DFT results

Calculations on rhombohedral C2 Si1 W1 (#160) with r2SCAN meta-GGA yield an average DOS within approximately ±0.2 eV of the Fermi level of 0.392 states/eV per atom and an average Fermi velocity of 3.424 10⁵ m/s. Calculations on Sc2In (P63/mmc) with PW91 (remark: doubtful: it includes the strain energy of another functional's geometry) yield an enthalpy of formation of -0.39 eV/atom. Calculations on WMoGeSi3 (Amm2) with PET-MAD-S 1.6 (machine-learned potential) yield an enthalpy of formation of -0.27 eV/atom. With DFT (PBE), we obtain for tetragonal Ge2 Hf1 O8 Zr1 (#82) (+2% biaxial strain in the (001) plane) an average in-plane stress (σxx + σyy)/2 (tensile > 0) of 8.248 GPa. Calculations on hexagonal BN (+0.8% uniaxial strain along [11-20]) with DFT-LDA yield an energy relative to the unstrained structure of 1.488 meV atom⁻¹ and an applied uniaxial stress (σ > 0 for tension) of 6.943 GPa. Experimentally, AlN (P63mc) has a bulk modulus of 210 GPa (wurtzite, 300 K, adiabatic, derived from single-crystal stiffnesses). With MEAM (force field), we obtain for wurtzite AlN (#186) a compression modulus of 236 GPa. With DFT (PBE), we obtain for tetragonal Fe2 Ge2 La1 (#139) a volume of 17.5 A^3/atom. With HSE06@PBE, we obtain for rhombohedral N1 Na2 Nb1 O6 (#155) a calculated direct band gap of 4.001 eV. With PET-OMAD-S (machine-learned potential), we obtain for rhombohedral Ge2 S1 Se1 (#166) a VRH shear modulus G of 35.04 GPa, a Hill Young's modulus EH of 89.29 GPa, an elastic stiffness constant C11 of 110.7 GPa, an elastic stiffness constant C12 of 33.73 GPa, an elastic stiffness constant C13 of 53.14 GPa and an elastic stiffness constant C33 of 91.08 GPa. With CHGNet 0.3.0 (machine-learned potential), we obtain for tetragonal Al3 Ga1 N4 (#115) (-3.6% biaxial strain in the (110) plane, other dimensions held) a frequency of the lowest Γ-point optical mode (negative values denote imaginary frequencies) of 152.7 cm^-1. With r2SCAN meta-GGA, we obtain for monoclinic Hg1 P4 (#14) a volume of 21.7 A^3/atom. Calculations on monoclinic Ag1 Cl4 In1 (#12) with LAK (remark: doubtful: it includes the strain energy of another functional's geometry) yield an enthalpy of formation of -1.28 eV/atom. Experiment gives ZrO2 (P21/c) a density of 5.7 g/cm³ (monoclinic, given as specific gravity) and a = 5.145, b = 5.208 Å (monoclinic (baddeleyite), on the paper's own axes). Calculations on monoclinic ZrO2 with DFT (PBEsol) yield a volumetric mass density of 5.878 g cm⁻³, an average nearest-neighbour interatomic distance of 2.081 angstrom, a cell length a of 5.124 angstrom, a lattice constant b of 5.209 angstrom, a c lattice constant of 5.291 angstrom and a conventional unit cell angle β of 99.58 °. With DFT (PBEsol), we obtain for GaBi (P63/mmc) (remark: doubtful: it includes the strain energy of another functional's geometry) a ΔE relative to the CsCl-type structure of 13.98 meV atom⁻¹. Calculations on cubic In2 Lu1 Y1 (#225) with MACE-MPA-0 (machine-learned potential) yield a volume of 26.2 A^3/atom. When Ni1 O6 Sr2 Te1 (C2/m) is measured, the optical gap is 3.97 eV (at room temperature, by diffuse reflectance, on a powder). With r2SCAN meta-GGA, we obtain for tetragonal Ni1 O6 Sr2 Te1 (#87) (remark: not the ground state) a calculated electronic band gap of 1.80 eV. Calculations on trigonal B1 Ga1 P2 (#156) (+0.5% biaxial strain in the (0001) plane) with GW (G0W0 from PBEsol) yield a calculated direct band gap of 1.682 eV. With DFT (PBE), we obtain for cubic Cu1 Pt1 (#221) (remark: doubtful: it includes the strain energy of another functional's geometry) an enthalpy of formation of -0.08 eV/atom. Calculations on orthorhombic Mn1 Te2 Zn1 (#47) with DFT (PBEsol) yield a volumetric mass density of 6.946 g cm⁻³, an average nearest-neighbour interatomic distance of 2.812 angstrom, a cell length a of 3.967 angstrom, a lattice constant b of 3.987 angstrom, a c lattice constant of 5.676 angstrom and a mean distance d_avg of the 6 nearest atoms from the Zn site of 2.821 angstrom. Calculations on monoclinic Na3 S1 Se5 Y3 (#8) with DFT (PBEsol) yield a static k value of 14.0. As measured, unstrained Mg2Ge (Fm-3m) has a Debye temperature of 363 K. With r2SCAN meta-GGA, we obtain for antifluorite Mg2Ge (on the lattice of Mg2Si) a Voigt-Reuss-Hill Poisson ratio ν_VRH of 0.164, a speed of sound (longitudinal, polycrystalline) of 6.335 km s⁻¹, a transverse sound velocity vt of the polycrystalline aggregate of 4.017 km s⁻¹ and a ΘD (elastic) of 475.1 K. Calculations on rhombohedral Ca1 Ga2 (#166) (on the lattice of CaSi2) with DFT (PBEsol) yield an average nearest-neighbour interatomic distance of 2.669 angstrom and a mean distance d_avg of the 3 nearest atoms from the Ga site of 2.515 angstrom. With PET-OMAD-S (machine-learned potential), we obtain for cubic Ti2C a volume of 13.0 A^3/atom. Calculations on monoclinic Al1 Ga2 Sb3 (#6) (+2% uniaxial strain along [001]) with HSE06@PBE yield a calculated direct band gap of 0.801 eV.